Calculated properties

compound  symmetry  system  theory  result  measured
tetragonal perovskite BaTiO$_3$  -  -  r2SCAN meta-GGA  volume 13.0 Å³ per atom  volume = 12.86 Å³/atom (diffraction)
Pd$_8$Sn$_3$Pb  Pm  uniaxial strain ε = -2% along [100]  DFT (PBEsol)  average DOS within approximately ±0.4 eV of the Fermi level 0.372 states/eV per atom; strain energy E$_s$ 2.277 meV per atom; uniaxial stress (tension positive) -2.403 GPa  -
Li$_4$OBr$_2$  I4/mmm  -  AM05  volume 15.1 Å³ per atom  -
MgGeO$_3$  R3  R3 chemical order, 88% hetero-pairs  HSE06 hybrid DFT  relative energy taking the R$\bar{3}$ atomic ordering with 25% unlike-species pairs as zero 77.55 meV per atom  -
AgAuIn$_8$  C222  -  r2SCAN meta-GGA  volume 25.1 Å³ per atom  -
theta-TaN  P-6m2  -1.2% biaxial strain in the (10-10) plane  HSE03  calculated band gap 0.00 eV  unstrained TaN (ε, hexagonal, P-62m): band gap = 0 eV (a metal, no gap)
Ru2PtAl3  P4/mmm  at 5 GPa  r2SCAN meta-GGA  cell length a 2.997 angstrom; c-axis length 8.850 angstrom; theoretical density 9.990 g/cc; ⟨d$_{NN}$⟩ 2.548 angstrom; shortest bond length from Ru to its first coordination sphere 2.514 angstrom; maximum first-shell bond length around ruthenium 2.583 angstrom  -
Pb$_4$HgSTe$_4$  I4mm  -  r2SCAN+rVV10  enthalpy of formation -0.39 eV per atom  -